Calculated properties

Task: estimate the PET-OMat-S+D3(BJ) (machine-learned potential) result for Ga₂SeS in P3m1, #156 ([112̄0] axis strained uniaxially by +1%).
Answer: mean atomic volume 23.1 Å3/atom

Task: estimate the PBEsol result for InGa2AlP4 in Amm2 (-1% biaxial strain in the (100) plane).
Answer: mean atomic volume 21.2 Å3/atom

Q: What does PBEsol give for In₄Ga₂P₃As₃ in Cm, #8 (-0.5% equibiaxial strain in (001))?
A: The mean atomic volume is 24.7 Å3/atom.

Q: What does PET-OMat-S (machine-learned potential) give for CsCl-type HgMn in Pm-3m (+1% uniaxial strain along [001])?
A: The mean atomic volume is 18.5 Å3/atom.
When unstrained HgMn (Pm-3m) is measured, the volume is 18.38 Å³/atom (diffraction).

Q: What does PBE+D3(BJ) give for HfZrSn2S8 in P3m1 (-0.8% biaxial strain in the (0001) plane)?
A: The mean atomic volume is 22.1 Å3/atom.

Task: estimate the PBE result for NaLaZr₂O₆ in Imm2, #44.
Answer: mean atomic volume 13.8 Å3/atom

Task: estimate the PET-OMat-S (machine-learned potential) result for C15 LuAl₂.
Answer: mean atomic volume 19.4 Å3/atom

Task: estimate the MACE-MPA-0 (machine-learned potential) result for AgCo3 in Pm-3m.
Answer: mean atomic volume 12.6 Å3/atom

Q: What does MACE-MPA-0 (machine-learned potential) give for Pb₄Sn₃Se₇ in R3̄m, #166 (-2% equibiaxial strain in (0001))?
A: The mean atomic volume is 28.6 Å3/atom.

Task: estimate the PET-OMat-S+D3(BJ) (machine-learned potential) result for antifluorite Li₂S.
Answer: mean atomic volume 14.3 Å3/atom
When it is measured, the volume is 15.62 Å³/atom (diffraction).

Task: estimate the MS2 result for Ga₅AlN₄P₂ in Cm, #8 (-2% equibiaxial strain in (001)).
Answer: mean atomic volume 13.3 Å3/atom

Task: estimate the PET-OMat-S (machine-learned potential) result for LiLaTi₂O₆ in I4̄2m, #121 (under an applied pressure of 3 GPa).
Answer: mean atomic volume 11.3 Å3/atom